Simulation summary

compound; space group; system; functional; result; experimental value
Al4 N10 Zn3 Zr3; R3m; gap: HSE06, wavelength: 589, thickness: 500; r2SCAN with independent particles and HSE06's gap; "difference in optical absorption threshold between polarizations 0.18 eV; maximum theoretical power conversion efficiency (PCE) of a solar absorber layer 500 nm thick 1.0 %; independent-particle electronic dielectric constant 5.98"; -
Co1 H6 I1 Sr2; R-3m; -; the Bethe-Salpeter equation (on r2SCAN's bands); "BSE-calculated electron–hole binding energy of the lowest-lying spin-singlet exciton 1.424 eV; energy offset ΔE of the lowest optically bright exciton from the lowest singlet state 1117 meV; total oscillator strength of the lowest bright exciton 0.14 per nm³; first bright exciton's oscillator strength in its most strongly absorbed polarisation 0.2 per nm³; exciton singlet–triplet splitting 433.6 meV"; -
Sn3Se2S; P21/m; -; HSE06; calculated band gap 0.53 eV; -
Li18Cu12P13; R3; -; r²SCAN; "mass density 3.75 g/cm^3; ΔE vs. competing phases 82 meV atom⁻¹; cohesive energy E_c 3.26 eV atom⁻¹; electronic DOS g(E_F) 0.37 per eV per atom"; -
yttrium metaborate (YB3O6); P6_3/m; -; r²SCAN; "mass density 2.35 g/cm^3; cohesive energy E_c 6.85 eV atom⁻¹"; -
As1 B1 Li2 O4; Cc; -; r²SCAN; "ion-clamped dielectric constant 2.50; lowest zone-center optical phonon frequency 75 cm⁻¹; highest Γ-point phonon frequency including LO–TO splitting 1487 cm⁻¹"; -
cubic lithium zinc antimonide; -; -; r2SCAN with spin-orbit coupling; "r2SCAN overall share of conduction-band-edge spins along a single axis 33 %; valley splitting at the valence band maximum (r2SCAN) 0.000 meV"; -
scheelite-type thallium perrhenate; -; -; r2SCAN+rVV10; volume per atom 17.5 Å^3/atom; TlReO4 (P21/c): volume 18.22 Å³/atom (diffraction)